| Formula | Symmetry | System | Method | Total magnetic moment per atom [μB per atom] | experiment |
|---|---|---|---|---|---|
| CaCu5-type Co₅La | - | - | vdW-DF2 | 1.2 | net moment = 1.41 μB/atom (at 4.2 K, by magnetisation measurements) |
| NiMnY₂O₆ | P-6m2 | - | hybrid DFT (HSE06) | 0.5 | NiMnY2O6 (P21/c): saturation moment per atom = 0.485 μB (polycrystal, magnetisation at 5 K and 5 T) |
| NbCrC₂ | R-3m | - | DFT (LDA) | 0.3 | - |
| MnFe2Ni3 | C2/m | -1% biaxial strain in the (100) plane | DFT (r2SCAN) | 1.8 | - |